## As1 Nb1 Ru1 [#216]
GGA-PBEsol results
static dielectric constant: 36

## CoGe2 [Cmce], +1.8% shear strain between [001] and [100]
GGA-PBEsol results
remark: without LO-TO splitting
highest zone-center phonon: 299 cm-1

## Al4 As3 Sb1 [#25], under biaxial strain of -0.5% in the (001) plane
r²SCAN results
theoretical smallest direct gap: 1.194 eV

## S1 Se1 Ti1 [#156]
r²SCAN+D3(BJ) results
lowest optical phonon at the zone centre (negative if imaginary): 14.61 cm⁻¹

## La2 P2 Pd1 Pt1 [#187], under biaxial strain of -1% in the (0001) plane
r²SCAN results
strain normal to the (0001) plane: 0.917 %

## Cu1 Pt2 W1 [#47]
optB88-vdW results
density of states within about 0.2 eV of the Fermi level: 0.681 states/eV per atom
mean Fermi velocity: 4.595 10⁵ m/s

## WPt2 [Immm], at 4 GPa
HSE06 results
theoretical band gap: 0.0 eV

## As4 Nb1 Se4 Ta3 [#6]
r²SCAN results
mean distance from the Se site to its 3 nearest neighbours: 2.743 Å

## M-yttrium orthotantalate [#15], P = 4.5 GPa
r²SCAN results
volume: 12 Å³/atom
experimental value: YTaO4 (P2/c) at ambient pressure: volume 12.25 Å³/atom (diffraction)

## In4 P1 Sb3 [#8], +1% [001] uniaxial strain
HISS results
volume: 32 Å³/atom

## Li3 Se2 Ta1 Te2 [#35]
LDA results
remark: doubtful
electron effective mass: 1.36 m_e

## Al2 La1 Sc1 [#123]
HSE06 results
formation energy: -0.5 eV/atom

## Na1 P2 Rb1 Zn2 [#99]
r²SCAN results
formation energy: -0.5 eV/atom

## Ge1 Hf2 S4 Se2 [#8], -1.5% [010] uniaxial strain
r²SCAN+rVV10 results
volume: 23 Å³/atom

## La1 Pr1 Pt10 [#71]
LDA+U results
magnetic moment: 0.2 μB/atom

## strontium pernitride (SrN2) [#139]
HSE06 results
volume: 15 Å³/atom